Calculated properties

Task: estimate the mBEEF result for UPt2Si2 [I4/mmm].
Answer: net magnetic moment μ 0.00 μ_B/atom

Q: What does r²SCAN give for WTiSi2C4 [P3m1] (P3m1 order with 40% unlike pairs)?
A: The atomic volume is 11.7 A^3/atom.

Task: estimate the LDA+U result for RbNiO6I [P312] (with the lattice vectors of KNiO6I).
Answer: Hill-averaged shear modulus G_H 35.82 GPa, VRH Young's modulus 95.17 GPa, elastic tensor component C11 190.6 GPa, elastic tensor component C12 99.68 GPa and elastic tensor component C13 60.15 GPa

Task: estimate the PBEsol result for Sc4TaP5 [Immm].
Answer: heat of formation -1.37 eV/atom

Q: What does MACE-MPA-0 (machine-learned potential) give for ScAl2SiNO [R-3m] (remark: doubtful: it relaxed to a cell whose proportions differ from the given one's by over 8%)?
A: The Hill-averaged shear modulus G_H is 43.73 GPa, the VRH Young's modulus is 115.3 GPa, the elastic tensor component C11 is 150.3 GPa, the elastic tensor component C12 is 70.06 GPa, the elastic tensor component C13 is 90.72 GPa and the elastic tensor component C33 is 150.4 GPa.

Task: estimate the PBEsol result for Ga2AlAs2P [P3m1].
Answer: heat of formation -0.37 eV/atom

Task: estimate the SevenNet-0 (machine-learned potential) result for ZrP12 [Fm-3m].
Answer: lowest ω_opt(Γ) (< 0 if imaginary) -194.9 cm-1

Q: What does GAM give for Sc2ZnAl [P4/mmm]?
A: The atomic volume is 19.0 A^3/atom.

Q: What does PET-OMAD-S+D3(BJ) (machine-learned potential) give for TaNbI6Br2 [C2] (+1.5% strain applied along the [010] axis)?
A: The strain energy per atom is 1.428 meV/atom and the uniaxial stress (tension positive) is 0.999 GPa.

Task: estimate the WC result for Ni2AuSn4 [R-3m] (2.5 GPa).
Answer: DOS within ~0.2 eV of E_F 0.370 states/eV per atom

Q: What does HSE06 give for Ta2Co3NiSi4 [C222] (remark: doubtful: the cell isn't fully relaxed)?
A: The computed energy band gap is 0.00 eV.

Q: What does r²SCAN give for SrLaVO4 [I4mm]?
A: The atomic volume is 13.4 A^3/atom.

Q: What does r²SCAN give for Al2Co3 [R-3m]?
A: The atomic volume is 11.7 A^3/atom.

Task: estimate the RPA@r2SCAN result for HfWSi2C4 [P3m1] (P3m1 site ordering, fraction of unlike pairs = 40%).
Answer: E − E(P3m1 order, 20% unlike pairs) 85.39 meV/atom

Q: What does PBEsol give for C40 chromium disilicide [P6222] ((0001)-plane biaxial strain: -0.75%)?
A: The strain energy per atom is 1.900 meV/atom and the half-trace of the in-plane stress tensor (compression negative) is -3.530 GPa.

Task: estimate the rev-vdW-DF2 result for Zr2TiPtSe8 [P2/m] (2 GPa).
Answer: atomic volume 22.1 A^3/atom

Q: What does optB86b-vdW+SOC give for NbCo4Ge3 [I4/mmm]?
A: The net magnetic moment μ is 0.30 μ_B/atom.

Task: estimate the LDA result for Mo3S2Te4 [P3m1] (with the lattice vectors of Sn3S2Te4).
Answer: net magnetic moment μ 0.44 μ_B/atom

Q: What does HSE06 give for 2H delafossite silver aluminate?
A: The atomic volume is 11.0 A^3/atom.
Measurements on it find a volume of 11.09 Å³/atom (diffraction).

Q: What does PBEsol give for Ti5Mo4Ni [P4/mmm]?
A: The heat of formation is -0.14 eV/atom.

Q: What does r²SCAN give for AgCu2 [Cmcm] (applied [100]–[010] shear of +4.5%)?
A: The average nearest-neighbour interatomic distance is 2.489 angstrom, the shortest center-to-vertex distance in the Cu coordination polyhedron is 2.446 angstrom and the longest Cu bond length in the first coordination shell is 3.129 angstrom.

Task: estimate the SevenNet-l3i5+D3(BJ) (machine-learned potential) result for C6H16ClIN2Zn [C2/c] (remark: without LO-TO splitting).
Answer: maximum zone-center phonon frequency (no LO-TO splitting) 3084 cm-1

Q: What does r2SCAN-L give for MnFe2Al [F-43m] (remark: not the ground state)?
A: The DOS within ~0.2 eV of E_F is 0.672 states/eV per atom, the mean Fermi velocity ⟨v_F⟩ is 3.119 10⁵ m/s, the spin polarisation near the Fermi level is -28.03 % and the largest local spin magnetic moment μ_spin is 3.147 μ_B.

Task: estimate the LDA result for Ta2Fe3Ni [R-3m] (parallel spin configuration).
Answer: DOS within ~0.2 eV of E_F 0.985 states/eV per atom, spin polarisation near the Fermi level 20.33 % and largest local spin magnetic moment μ_spin 1.085 μ_B